| compound | space group | case | method | result | observed |
|---|---|---|---|---|---|
| GeIrSe | P2₁/c, No. 14 | - | r²SCAN+rVV10 | maximum electron or hole effective mass over all directions 1.80 mₑ | - |
| KBi(IO3)4 | Cc | - | r²SCAN+rVV10 | frequency of the lowest-lying optic mode at the zone centre 33 cm-1; top of the phonon spectrum at Γ with the LO–TO correction applied 816 cm-1; minimum eigenvalue of the static dielectric tensor 18.52 | - |
| Pt4Sn3Sb2Se3 | R3 | - | DFT-HSE06 | calculated direct band gap 0.81 eV | - |
| strontium silver antimonide (SrAg₄Sb₂) | R-3m, No. 166 | - | DFT-r2SCAN | V/N 23.5 Å3/atom | volume = 23.19 Å³/atom (295 K, diffraction) |
| potassium thallium fluoride (K₃TlF₄) | I4/mmm, No. 139 | - | a calculation of effective masses (r²SCAN on HSE06's structure, without spin-orbit coupling) | ⟨mh*⟩ 0.83 mₑ; electron DOS mass 3.01 mₑ; electron effective mass in the lightest direction 0.72 mₑ; heaviest principal electron mass 2.55 mₑ; energy separation to the next conduction band at the CBM 0.71 eV; DOS effective mass md* for holes 2.00 mₑ | - |
| potassium silver sulfide (KAg₃S₂) | Fd-3m, No. 227 | - | DFT-r2SCAN | ρ 5.04 g/cm3; ΔE vs. competing phases 17 meV/atom; atomisation energy per atom 3.05 eV atom⁻¹ | - |
| SSeTa | Pm, No. 6 | - | DFT-r2SCAN | ρ 7.34 g/cm3; ΔE vs. competing phases -1 meV/atom; atomisation energy per atom 5.55 eV atom⁻¹; DOS at the Fermi level 0.56 per eV per atom | - |
| BaHfO₆SrTi | P4mm, No. 99 | - | DFT-r2SCAN | magnetization M 0.00 μB per atom | - |
| Al₂S₃ (aluminium sulfide) | Cc, No. 9 | - | HSE06+D3 | V/N 20.6 Å3/atom | - |
| Mn₂TiGa intermetallic | Fm-3m, No. 225 | - | DFT-r2SCAN | ρ 6.63 g/cm3; atomisation energy per atom 3.77 eV atom⁻¹; DOS at the Fermi level 0.69 per eV per atom | - |
| As₂HgO₆ | P-31m, No. 162 | - | DFT-r2SCAN | ρ 7.15 g/cm3; ΔE vs. competing phases -64 meV/atom | - |
| Li2CuAl | P42/mmc | - | r²SCAN+rVV10 | E_f -0.09 eV atom⁻¹ | - |
| rubidium thallium chromium oxide (RbTl₂Cr₃O₁₂) | C2/m, No. 12 | - | r²SCAN+rVV10 | frequency of the lowest-lying optic mode at the zone centre 3 cm-1; top of the phonon spectrum at Γ with the LO–TO correction applied 1027 cm-1 | - |
| strontium cadmium arsenide (SrCd₂As₂) | P-3m1, No. 164 | - | r²SCAN+rVV10 | conduction-band effective mass 0.09 mₑ | - |
| Na2LiAg3Bi2 | P6/mmm | - | r²SCAN+rVV10 | E_f -0.02 eV atom⁻¹ | - |
| KNa2AuO2 | Pnnm | - | DFT-HSE06 | calculated direct band gap 3.61 eV | - |
| barium gallium nitride (Ba₃GaN₃) | P6₃/m, No. 176 | - | DFT-HSE06 | calculated Eg 1.17 eV | - |
| CdIn3Sb4 | P-43m | - | DFT-r2SCAN | E_f -0.16 eV atom⁻¹ | - |
| SbSiTe3 | R-3 | - | r²SCAN+D4 | V/N 32.8 Å3/atom | - |
| YCoGa₅ intermetallic | P4/mmm, No. 123 | - | DFT-PBEsol | phonon-limited electrical resistivity at room temperature in the lowest-resistivity direction 11.03 μΩ cm; resistivity anisotropy ρ_max/ρ_min 1.97; phonon-limited electrical resistivity at 77 K from the Ziman formula 2.10 μΩ cm; phonon-limited TCR at room temperature 0.36 % per K; Drude relaxation time at room temperature 15.8 fs; DFT-PBEsol intraband plasma frequency 4.84 eV | - |
| cesium rubidium palladium telluride (CsRbPd₂Te₄) | C222₁, No. 20 | temperature: 400 | r²SCAN+rVV10 | maximum directional lattice thermal conductivity at 400 K from the Boltzmann transport equation with r2SCAN 0.28 W/mK; r2SCAN-BTE orientationally averaged lattice thermal conductivity at 400 K in the isotopically pure limit 0.24 W/mK; four-phonon (4ph) share of scattering among the phonons responsible for heat transport at 400 K from the Peierls–Boltzmann equation in r2SCAN 17 %; phonon mean-free-path at a normalised accumulated thermal conductivity of 0.5 at 400 K (Peierls–Boltzmann equation, r²SCAN) 6.8 nm; a-axis lattice thermal conductivity at 400 K (r2SCAN, phonon BTE) 0.18 W/mK; lattice thermal conductivity along the b axis at 400 K (BTE, r2SCAN) 0.26 W/mK | - |
| Cu₂BeZn intermetallic | P4/mmm, No. 123 | - | DFT-PBE | E_f -0.10 eV atom⁻¹ | - |
| BaSrMg2S4 | Cm | - | DFT-HSE06 | calculated direct band gap 3.65 eV | - |
| thallium radium cobalt fluoride (TlRaCoF₆) | F-43m, No. 216 | - | r²SCAN+U | magnetization M 0.00 μB per atom | - |